TlGaTe2 [I4/mcm]; r²SCAN; bulk modulus K 26 GPa
rhombohedral ordered Sc0.8In0.2N [R-3m]; MACE-MPA-0 (machine-learned potential); bulk modulus K 183 GPa
trigonal ordered Sn0.1875Ge0.5625Si0.25 [P3m1]; PET-OMAD-S (machine-learned potential); bulk modulus K 62 GPa
triclinic Ga4Al2AsP5 [P1]; GFN1-xTB (tight binding); bulk modulus K 66 GPa
L12-ordered AgAu3; EAM (force field); bulk modulus K 156 GPa
CrNiTe2 [Imm2]; SevenNet-l3i5 (machine-learned potential); bulk modulus K 74 GPa
ScGaAlInO6 [R3]; SevenNet-l3i5 (machine-learned potential); bulk modulus K 168 GPa
orthorhombic Fe6Co5Ni [Pmmm]; EAM (force field); bulk modulus K 177 GPa
tetragonal CoNiPt2 [I4/mmm]; GGA-PBEsol; bulk modulus K 253 GPa
Co [Fm-3m]; optB88-vdW; bulk modulus K 216 GPa; vs measured: bulk modulus = 182 GPa (300 K)
monoclinic Pd3Pt3SiGe2 [Pm]; PET-OMat-S (machine-learned potential); bulk modulus K 162 GPa
Ti2CuAl [Pmmm]; SevenNet-l3i5 (machine-learned potential); bulk modulus K 121 GPa
RuNiSi2 [Pmn21]; MACE-MPA-0 (machine-learned potential); bulk modulus K 190 GPa
monoclinic Ga2Al4AsP2Sb3 [Pm]; PET-OMat-S (machine-learned potential); bulk modulus K 57 GPa
MgCuIn4S8 [F-43m]; PET-MAD-S 1.6 (machine-learned potential); bulk modulus K 72 GPa
trigonal Ni2AuIn2 [P3m1]; GGA-PBEsol; bulk modulus K 128 GPa
tetragonal Li2PdH4 [I4/mmm]; DFT-LDA; bulk modulus K 37 GPa
BaSi2 [P4332]; GGA-PBE; bulk modulus K 53 GPa; vs measured: BaSi2 (Pnma): bulk modulus = 27.94 GPa (powder, high-pressure X-ray diffraction)
CrMoN2 [P63/mmc]; SevenNet-0 (machine-learned potential); bulk modulus K 312 GPa
tetragonal WGeSi [I4mm]; GGA-PBEsol; bulk modulus K 211 GPa
orthorhombic CrCoCu [Imm2]; MACE-MPA-0 (machine-learned potential) (remark: doubtful: it relaxed to a cell whose proportions differ from the given one's by over 8%); bulk modulus K 152 GPa
hexagonal Nb5C2N3 [P-6m2]; MACE-MPA-0 (machine-learned potential); bulk modulus K 352 GPa
monoclinic W5Mo2 [C2/m]; EAM (force field); bulk modulus K 294 GPa
trigonal In6AsP2Sb3 [P31m]; PET-OMAD-S (machine-learned potential); bulk modulus K 49 GPa